Simulation summary

When tetragonal Ga2AlN3 (I-4m2) (-0.5% biaxial strain in the (001) plane) is calculated with hybrid DFT (HSE06), the calculated smallest direct gap is 3.788 eV. Experiment gives Ga2AlN3 (alloy, P63mc) a band gap of 4.09 eV (film, photoluminescence peak). When tetragonal ordered Cd0.5Zn0.5S (P-4m2) is calculated with PET-OMAD-S (machine-learned potential) (remark: without LO-TO splitting), the maximum zone-center phonon frequency (no LO-TO splitting) is 304 cm^-1. We ran DFT (PBE) on fluorite-type PtGa2 (Fm-3m) and found that its DOS near E_F (about ±0.2 eV) is 0.376 states/eV per atom and its mean magnitude of the group velocity on the Fermi surface is 10.60 10⁵ m/s. When KF (Fm-3m) is calculated with GW (G₀W₀@PBE), the calculated band gap is 9.85 eV. Experiment gives KF (Fm-3m) a band gap of 10.8 eV (rock salt, mostly low-temperature values). When AlB2-type yttrium diboride (+2% uniaxial strain along [11-20]) is calculated with DFT (PBEsol), the cell volume per atom is 12.0 Å^3/atom. Measurements on unstrained YB2 (P6/mmm) find a volume of 11.98 Å³/atom (diffraction). When Ru3Ir (Pm-3m) is calculated with DFT (PBEsol), the cell volume per atom is 13.5 Å^3/atom. We ran DFT (r2SCAN) on Pt2Cu (P-3m1) (on the lattice of Al2Cu) and found that its electron-phonon resistivity at 300 K is 9.4 μΩ·cm. When rutile stannic oxide (P42/mnm) is calculated with DFT (PBE), the harmonic average of the effective mass of holes over crystal directions is 1.488 m0. When rhombohedral BTO (+1.5% biaxial strain in the (0001) plane) is calculated with DFT (PBEsol), the ΔE vs. the undeformed cell is 5.451 meV/atom and the average in-plane stress (σ_xx + σ_yy)/2 (tensile > 0) is 4.557 GPa. When MAX-phase Ta2GaC is calculated with DFT (r2SCAN), the cell volume per atom is 14.2 Å^3/atom. We ran MEAM (force field) on fcc lithium metal and found that its cell volume per atom is 21.3 Å^3/atom. In the lab, it shows a volume of 21.35 Å³/atom (diffraction). We ran DFT (LDA) on rock-salt silver(I) chloride and found that its longitudinal wave velocity of the polycrystalline aggregate is 3.632 km s⁻¹, its v_t (polycrystal) is 1.194 km s⁻¹ and its θ_D from elastic constants is 151.1 K. When it is measured, the longitudinal speed of sound is 3.132 km/s (rock salt, 293 K, Hill average of single-crystal constants, ultrasonic pulse), the transverse speed of sound is 1.194 km/s (rock salt, 293 K, Hill average of single-crystal constants, ultrasonic pulse) and the Debye temperature is 183 K (298 K, calorimetric, fitted to room-temperature data). We ran DFT (r2SCAN) on ZnTe (F-43m) (+1.6% biaxial strain in the (001) plane) and found that its ΔE vs. the undeformed cell is 3.005 meV/atom and its average in-plane stress (σ_xx + σ_yy)/2 (tensile > 0) is 1.006 GPa. When OsSi (Pm-3m) is calculated with DFT (PBEsol), the crystallographic density D_x is 14.29 g/cm^3, the ⟨d_NN⟩ is 2.545 Å, the lattice parameter along the a axis is 2.938 Å and the mean bond length between the Os site and its 8 nearest neighbours is 2.545 Å. When OsSi (Pm-3m) is measured, the density is 13.98 g/cm³ (CsCl type) and a = 2.963 Å (CsCl type). When rhombohedral PtRh (R-3m) is calculated with DFT (PBEsol), the DOS near E_F (about ±0.2 eV) is 1.659 states/eV per atom and the mean magnitude of the group velocity on the Fermi surface is 4.370 10⁵ m/s. When rock-salt lithium chloride (Fm-3m) is calculated with PBE+D3, the calculated band gap is 6.54 eV. Experiment gives LiCl (Fm-3m) a band gap of 9.4 eV.